Calculated properties

Ag1 Pt1 Y2 [Fm-3m]; DFT-r2SCAN; lattice constant a 7.083 Å; density 8.985 g/cm³; mean distance to the nearest neighbour 3.067 Å
ordered Rb0.75K0.25I [Cmmm], -2% biaxial strain in the (001) plane; DFT-r2SCAN; volume 48 Å³ per atom
VS2 [Pa-3], on the lattice of MnS2; DFT-PBEsol (remark: without LO-TO splitting); highest zone-center phonon 423 cm⁻¹; vs experiment: unstrained VS2 (P-3m1): highest zone-centre phonon 390 cm⁻¹ (powder, 5 K, far-infrared absorption in a CsI pellet)
Au2 Ge2 Sr1 [I4/mmm]; DFT-r2SCAN; density of states within about 0.2 eV of the Fermi level 0.434 states/eV per atom; Drude plasma energy (mean over directions) 6.227 eV; Drude plasma energy (in the basal plane) 7.014 eV; resistivity times mean free path, ρλ (mean over directions) 11.83 10⁻¹⁶ Ω m²; resistivity times mean free path, ρλ (in the basal plane) 9.379 10⁻¹⁶ Ω m²; resistivity times mean free path, ρλ (along c) 24.84 10⁻¹⁶ Ω m²
In2PbBr6 [R3]; vdW-DF-C09; volume 30 Å³ per atom
Ca2 Cu1 O3 [Immm]; WC; volume 12 Å³ per atom; vs experiment: volume 12.56 Å³/atom (diffraction)
Ba1 Ga2 Pt1 Zn1 [I-4m2]; DFT-r2SCAN; density 8.145 g/cm³; mean distance to the nearest neighbour 2.745 Å; lattice constant a 4.529 Å; lattice constant c 10.68 Å; mean distance from the Pt site to its 4 nearest neighbours 2.556 Å
ordered Al0.5In0.5P0.25As0.75 [C2/m]; DFT-HSE06; density of states within about 0.4 eV of the Fermi level 0.323 states/eV per atom; energy of mixing from In4PAs3 and Al4PAs3 in the C2/m structure 28.05 meV/atom
BaPtAl6 [P4/mmm]; DFT-PBEsol; lowest optical phonon at the zone centre (negative if imaginary) 85.65 cm⁻¹; resistivity from phonons at 300 K (in the basal plane) 11.51 μΩ cm; resistivity from phonons at 300 K (along c) 27.29 μΩ cm; electron-phonon coupling constant λ 0.267; electrons' mean free path at 300 K 13.95 nm
S1 Zn1 [P3m1], +5.4% shear strain between [0001] and [1-100]; Stillinger-Weber (force field); energy relative to the unstrained cell 4.033 meV/atom; shear stress 1.304 GPa
MgZr [P-3m1]; DFT-PBEsol; resistivity from phonons at 300 K (in the basal plane) 55.26 μΩ cm; resistivity from phonons at 300 K (along c) 60.45 μΩ cm; electron-phonon coupling constant λ 0.870; electrons' mean free path at 300 K 4.443 nm
Cu3 Ru1 Y4 [P4/mmm]; WC; density of states within about 0.2 eV of the Fermi level 0.674 states/eV per atom